Calculations on tetragonal zinc tin oxide (ZnSnO$_2$) (P4mm, tetragonal) with PBE+D3(BJ) yield a calculated density of 5.356 g cm⁻³, an average nearest-neighbor distance ⟨d$_{NN}$⟩ of 2.073 Å, an a of 3.884 Å, a c-axis lattice parameter of 4.440 Å and a ⟨d⟩ from the Zn site to its 4 NNs of 2.019 Å.

Calculations on orthorhombic vanadium niobium oxide (VNbO$_4$) (Pbcn, orthorhombic) with PBEsol yield a calculated density of 5.443 g cm⁻³, an average nearest-neighbor distance ⟨d$_{NN}$⟩ of 1.958 Å, an a of 4.578 Å, a lattice parameter b of 11.47 Å, a c-axis lattice parameter of 4.828 Å and a closest interatomic contact involving vanadium of 1.952 Å.

Calculations on MnP-type iridium monosilicide with PBEsol yield a calculated density of 13.09 g cm⁻³, an average nearest-neighbor distance ⟨d$_{NN}$⟩ of 2.409 Å, an a of 5.539 Å, a lattice parameter b of 3.211 Å, a c-axis lattice parameter of 6.286 Å and a ⟨d⟩ from the Ir site to its 10 NNs of 2.649 Å. Measurements on IrSi (Pnma) find a density of 13.067 g/cm³ (MnP type, X-ray density) and a = 5.546 Å (powder, on the paper's own axes).

With PBEsol, we obtain for Sc3GaC (Pm-3m) a calculated density of 4.125 g cm⁻³, an average nearest-neighbor distance ⟨d$_{NN}$⟩ of 2.401 Å, an a of 4.434 Å and a ⟨d⟩ from the Ga site to its 12 NNs of 3.136 Å. Experiment gives Sc3GaC (Pm-3m) a = 4.47 Å (powder).

Calculations on tetragonal InSi$_2$SbO$_8$ (I$\bar{4}$m2, tetragonal) with PBEsol yield a calculated density of 5.411 g cm⁻³, an average nearest-neighbor distance ⟨d$_{NN}$⟩ of 1.717 Å, an a of 6.544 Å, a c-axis lattice parameter of 6.030 Å and a ⟨d⟩ from the Sb site to its 8 NNs of 2.136 Å.

With r2SCAN, we obtain for orthorhombic Cr$_2$GeO$_4$F$_2$ (Pnma, orthorhombic) (remark: not the ground state) a calculated density of 4.693 g cm⁻³, an average nearest-neighbor distance ⟨d$_{NN}$⟩ of 1.831 Å, an a of 9.250 Å, a lattice parameter b of 8.785 Å, a c-axis lattice parameter of 4.853 Å and a ⟨d⟩ from the Cr site to its 6 NNs of 1.954 Å.

With PBE+D3(BJ), we obtain for hexagonal W$_2$Se$_3$Te (P$\bar{6}$m2, hexagonal) (P3m1 atomic arrangement with 9% mixed pairs) a calculated density of 9.696 g cm⁻³, an average nearest-neighbor distance ⟨d$_{NN}$⟩ of 2.585 Å, an a of 3.332 Å and a c-axis lattice parameter of 26.08 Å.

With PBE, we obtain for orthorhombic strontium zirconium trioxide (SrZrO$_3$) (Amm2, orthorhombic) a calculated density of 5.191 g cm⁻³, an average nearest-neighbor distance ⟨d$_{NN}$⟩ of 2.172 Å, an a of 4.158 Å, a lattice parameter b of 5.881 Å, a c-axis lattice parameter of 5.936 Å and a ⟨d⟩ from the Zr site to its 6 NNs of 2.089 Å. Experimentally, SrZrO3 (orthorhombic-I perovskite, Pnma) has a density of 5.46 g/cm³ (298 K, theoretical density).

With LDA, we obtain for cubic Gd-Ru compound GdRu$_2$ (Fd$\bar{3}$m, cubic) (+1.2% isotropic strain within the (001) plane) a calculated density of 11.66 g cm⁻³, an average nearest-neighbor distance ⟨d$_{NN}$⟩ of 2.752 Å, a smallest first-neighbour distance of gadolinium of 3.032 Å, a maximum first-shell bond length around gadolinium of 3.216 Å and a (001) out-of-plane strain of -1.937 %.

With r2SCAN, we obtain for rhombohedral In$_2$TeO (R$\bar{3}$m, rhombohedral) a calculated density of 7.260 g cm⁻³, an average nearest-neighbor distance ⟨d$_{NN}$⟩ of 2.678 Å, an a of 3.944 Å, a c-axis lattice parameter of 19.01 Å and a ⟨d⟩ from the O site to its 6 NNs of 2.560 Å.

Calculations on orthorhombic cesium lutetium titanium oxide (CsLuTi$_2$O$_6$) (Amm2, orthorhombic) with PBE yield a calculated density of 6.108 g cm⁻³, an average nearest-neighbor distance ⟨d$_{NN}$⟩ of 1.988 Å, an a of 7.648 Å, a lattice parameter b of 5.787 Å, a c-axis lattice parameter of 6.138 Å and a ⟨d⟩ from the Cs site to its 20 NNs of 3.248 Å.

With PBEsol, we obtain for hexagonal Ru-Cu compound RuCu (P$\bar{6}$m2, hexagonal) a calculated density of 10.82 g cm⁻³, an average nearest-neighbor distance ⟨d$_{NN}$⟩ of 2.607 Å, an a of 2.607 Å, a c-axis lattice parameter of 4.291 Å and a ⟨d⟩ from the Cu site to its 12 NNs of 2.614 Å.

Calculations on MnTe (Fm-3m) with LDA yield a calculated density of 7.385 g cm⁻³, an average nearest-neighbor distance ⟨d$_{NN}$⟩ of 2.738 Å, an a of 5.476 Å and a ⟨d⟩ from the Te site to its 6 NNs of 2.738 Å. Experiment gives MnTe (hexagonal, P63/mmc) a density of 6 g/cm³ (298 K).

With PBE+D3(BJ), we obtain for rhombohedral Ga$_2$TeSe (R3m, rhombohedral) a calculated density of 5.316 g cm⁻³, an average nearest-neighbor distance ⟨d$_{NN}$⟩ of 2.513 Å, an a of 3.937 Å, a c-axis lattice parameter of 24.15 Å and a ⟨d⟩ from the Ga site to its 4 NNs of 2.548 Å.

Calculations on trigonal TiSiC$_2$ (P3m1, trigonal) (P3m1 atomic arrangement with 25% mixed pairs) with PBEsol yield a calculated density of 3.586 g cm⁻³, an average nearest-neighbor distance ⟨d$_{NN}$⟩ of 1.932 Å, an a of 3.187 Å and a c-axis lattice parameter of 21.05 Å.

With PBE, we obtain for cubic La-Ga compound La$_3$Ga (Pm$\bar{3}$m, cubic) a calculated density of 6.677 g cm⁻³, an average nearest-neighbor distance ⟨d$_{NN}$⟩ of 3.497 Å, an a of 4.946 Å and a ⟨d⟩ from the Ga site to its 12 NNs of 3.497 Å.